When SbAlP$_2$ [R3m] is calculated with GGA-PBE (remark: without LO-TO splitting), the highest zone-center phonon frequency is 471 cm-1.
When TlSrWNbO$_6$ [F$\bar{4}$3m] is calculated with SevenNet-l3i5 (machine-learned potential) (remark: without LO-TO splitting), the highest zone-center phonon frequency is 700 cm-1.
When α-tungstia [P4/nmm] (-2% (001) biaxial strain) is calculated with GGA-PBE (remark: without LO-TO splitting), the highest zone-center phonon frequency is 1087 cm-1.
We ran GGA-PBEsol on InGaAsSb [R3m] (remark: without LO-TO splitting) and found that its highest zone-center phonon frequency is 240 cm-1.
When AlGaCO [R3m] (5 GPa) is calculated with GGA-PBE (remark: without LO-TO splitting), the highest zone-center phonon frequency is 717 cm-1.
We ran GGA-PBEsol on ScGa$_2$AlO$_6$ [R3] (remark: without LO-TO splitting) and found that its highest zone-center phonon frequency is 676 cm-1.
We ran MACE-MPA-0+D3(BJ) (machine-learned potential) on ordered Hf$_{0.25}$Zr$_{0.75}$S$_2$ [Amm2] (remark: without LO-TO splitting) and found that its highest zone-center phonon frequency is 339 cm-1.
We ran MACE-MPA-0 (machine-learned potential) on magnesium hafnate (MgHfO$_3$) [I4/mcm] (remark: without LO-TO splitting) and found that its highest zone-center phonon frequency is 912 cm-1.
We ran GGA-PBE on rock-salt LaS [Fm-3m] (remark: without LO-TO splitting) and found that its highest zone-center phonon frequency is 252 cm-1.
We ran PET-MAD-S 1.6 (machine-learned potential) on CuAu-ordered In$_{0.5}$Ga$_{0.5}$Sb (remark: without LO-TO splitting) and found that its highest zone-center phonon frequency is 203 cm-1.
We ran GGA-PBE on zinc blende indium mononitride (+3% [110] uniaxial strain, lateral dimensions fixed) (remark: without LO-TO splitting) and found that its highest zone-center phonon frequency is 423 cm-1. In the lab, InN (F-43m) shows a highest zone-centre phonon of 457 cm⁻¹ (film, Raman scattering).
We ran r²SCAN on half-Heusler TiPtGe [F$\bar{4}$3m] (+1% (111) biaxial strain) (remark: without LO-TO splitting) and found that its highest zone-center phonon frequency is 246 cm-1.
We ran GGA-PBE on copper monoxide (CuO) [P4$_2$/mmc] (-1.5% (001) biaxial strain) (remark: without LO-TO splitting) and found that its highest zone-center phonon frequency is 515 cm-1. Measurements on unstrained CuO (monoclinic tenorite, C2/c) find a highest zone-centre phonon of 633.5 cm⁻¹ (powder, in situ Raman).
We ran PET-OMat-S (machine-learned potential) on Al$_2$PdAu [Fm$\bar{3}$m] (remark: without LO-TO splitting) and found that its highest zone-center phonon frequency is 235 cm-1.
We ran r²SCAN on NiAs-type titanium monosulphide (+2.25% (0001) biaxial strain) (remark: without LO-TO splitting) and found that its highest zone-center phonon frequency is 343 cm-1.
When HfSi$_5$N$_8$ [I$\bar{4}$] is calculated with GFN1-xTB (tight binding) (remark: without LO-TO splitting), the highest zone-center phonon frequency is 855 cm-1.